[DFT (LDA)] Sn (elemental tin), thin (110)-oriented layer, thickness ≈ 12 Å, Ge substituted for the outermost Sn: WF = 4.58 eV
[HSE06@PBE] ordered GaP0.25As0.75 (space group R3m, rhombohedral): calculated widest gap in the density of states around EF = 1.543 eV, calculated E_LUMO − E_HOMO = 1.543 eV [experiment: GaP0.25As0.75 (alloy, F-43m): band gap 1.72 eV (film, photoluminescence)]
[revPBE+D3(BJ)] HInO2(100) surface (space group Pmn2_1, orthorhombic), 9.8 Å slab: conduction band minimum below the vacuum level = 4.41 eV
[r²SCAN+rVV10] AlB5N6 (space group Cm), sheet, 1 layer (remark: doubtful): conduction band minimum below the vacuum level = 1.97 eV
[DFT-PBE] magnesium zinc oxide MgZn2O3 (space group P31m, trigonal), neutral Zn vacancy (site 2 of 2), cell size N_atoms = 36: calculated widest gap in the density of states around EF = 1.827 eV, calculated E_LUMO − E_HOMO = 0.000 eV [experiment: MgZn2O3 (alloy, P63mc): band gap 3.99 eV (film, optical transmission)]
[MACE-MPA-0 (machine-learned potential)] ordered Mg0.75Zn0.25O(110) surface (space group P4/mmm, tetragonal), 8.5 Å slab: surface energy per unit area = 0.70 J m-2
[PBE0@PBE] greenockite (cadmium monosulfide), (10-10)-oriented surface, 7.2 Å slab: calculated lowest direct band-gap energy E_dir = 3.230 eV [experiment: bulk CdS (P63mc): band gap 2.42 eV (bulk)]
[DFT-HSE06] Ga2AlP2Sb(11-20) surface (space group P3m1, trigonal), 8.1 Å slab: calculated VBM–CBM gap = 1.62 eV
[DFT-r2SCAN] TaNi3 (space group Pmmn), (100) surface, 6.4 Å film: WF = 4.83 eV
[rVV10] SnCdSSe (space group R3m, rhombohedral), isolated sheet, layer count 3: mean nearest-neighbor separation = 2.641 Å, separation of the outermost nuclei along the surface normal = 20.85 Å, mean interlayer spacing ⟨d⟩ = 7.922 Å
[DFT-PBEsol] PtAu intermetallic (space group R-3m, rhombohedral), (10-10)-oriented surface, 6.5 Å slab: surface energy per unit area = 1.57 J m-2
[r²SCAN+rVV10] GeSi2N4 (space group P21/m): calculated widest gap in the density of states around EF = 3.837 eV, calculated E_LUMO − E_HOMO = 3.837 eV